Calculations on ordered In0.8Ga0.2As [Imm2] with PBEsol (remark: without LO-TO splitting) yield a highest-frequency Γ mode without LO–TO splitting of 242 cm^-1. Experimentally, In0.8Ga0.2As (alloy, F-43m) has a highest zone-centre phonon of 250 cm⁻¹ (far-infrared reflectivity).
With PBEsol, we obtain for CaAg3Ga2 intermetallic [P6/mmm] a formation energy from the elements of -0.26 eV atom⁻¹.
Calculations on Re3Se4Te2 [P-3m1] with PBEsol+SOC yield a net magnetization of 0.22 μB per atom.
Calculations on Sr2CoZnO2Se2 [P3m1] (-0.5% uniaxial strain along [11-20]) with HSE06 (remark: not the ground state) yield a largest single-site spin moment (m_max) of 2.464 μ_B, an E(ε) − E(0) of 0.134 meV atom⁻¹ and a σ (uniaxial, tension positive) of -0.417 GPa.
With LAK, we obtain for Mg2Zn4S3Te3 [P3m1] a conduction-band effective mass of 0.23 m0.
Calculations on wurtzite MgSe (+3.6% biaxial strain in (11-20), no Poisson relaxation) with mBJ yield a calculated minimum direct band gap of 3.683 eV. When unstrained MgSe (zinc blende, F-43m) is measured, the band gap is 4.05 eV (300 K).
Calculations on the tin telluride SnTe3 [P4/mmm] with WC (remark: doubtful) yield an electronic density of states near the Fermi level (within about 0.2 eV) of 0.519 states/eV per atom and an average band velocity magnitude at E_F of 9.375 10⁵ m/s.
Calculations on Mg4CuAl intermetallic [I422] with HSE06 (remark: without LO-TO splitting) yield a highest-frequency Γ mode without LO–TO splitting of 312 cm^-1.
Calculations on ordered Cd0.8Zn0.2Se [I-4m2] with rev-vdW-DF2 yield a formation energy from the elements of -0.57 eV atom⁻¹.
With PET-OMAD-S (machine-learned potential), we obtain for the lutetium thallium tungsten oxide Lu5TlWO12 [P1] a bulk modulus of 114 GPa.
With HSE06, we obtain for Ag2Au2SnPbO4 [C2] a calculated minimum direct band gap of 2.022 eV.
With HISS+SOC, we obtain for the cadmium copper zinc selenide CdCu2Zn2Se5 [R3m] a calculated band gap E_g of 0.00 eV.